DFT results

compound; symmetry; case; method; remark; result; experiment
Mn₈BC₃; P422, tetragonal; -; DFT (r2SCAN); -; calculated energy band gap 0.00 eV; -
Ti₄GaSnN₂; P6̄m2, hexagonal; -; MACE-MPA-0 (machine-learned potential); -; compression modulus 144 GPa; -
Ir₂Ni; P3̄m1, trigonal; +2% strain applied along the [112̄0] axis; HISS; -; volume 13.5 Å³ per atom; -
InGa₃Te₃S; P3m1, trigonal; under 1.5 GPa pressure; MACE-MPA-0+D3(BJ) (machine-learned potential); without LO-TO splitting; highest optical phonon frequency at Γ 269 1/cm; -
MgSnO₃ (magnesium metastannate); P2₁/m, monoclinic; -; hybrid DFT (HSE06); -; lowest zone-centre optic mode frequency (negative when imaginary) 93.73 1/cm; -
CaTe; P63/mmc; -; HISS; -; calculated energy band gap 2.82 eV; CaTe (Fm-3m): optical gap = 4.1 eV
AgCu₈; I4/mmm, tetragonal; -; DFT (LDA); -; electronic DOS in a window of about ±0.2 eV centered on the Fermi energy 0.299 states/eV per atom; -
TaRhSn; F4̄3m, cubic; -; MS2; -; calculated energy band gap 1.09 eV; -
Cs2Te; Fm-3m; -; AM05; -; volume 59.4 Å³ per atom; -
ordered HgS₀.₂₅Te₀.₇₅; Cm, monoclinic; -; PET-OMat-S+D3(BJ) (machine-learned potential); -; maximum phonon frequency at Γ (simulation cell) 223.1 1/cm; -
SrMg₂N₂; P3̄m1, trigonal; +1.5% strain applied along the [11̄00] axis; OFR2; -; "strain-induced change in total energy 1.545 meV atom⁻¹; axial stress under uniaxial loading (tensile positive) 2.490 GPa"; -
LiSb₃O₄Cl₂; Amm2, orthorhombic; -; DFT-PBEsol; doubtful; effective mass of electrons 0.56 m_0; -
Sr3Co2O6; I4/mmm; -; PET-OMat-S (machine-learned potential); without LO-TO splitting; highest optical phonon frequency at Γ 492 1/cm; -
ordered GaSe₀.₂₅S₀.₇₅; Cm, monoclinic; -; rVV10; -; calculated energy band gap 0.81 eV; -
Sr2AsI; R-3m; +3% uniaxial strain along [1-100]; DFT (r2SCAN); -; "strain-induced change in total energy 5.080 meV atom⁻¹; axial stress under uniaxial loading (tensile positive) 1.506 GPa"; -
Mg₂Sc₂MoWO₈; C2/m, monoclinic; -; hybrid DFT (HSE06); "not the ground state; without LO-TO splitting"; highest optical phonon frequency at Γ 659 1/cm; -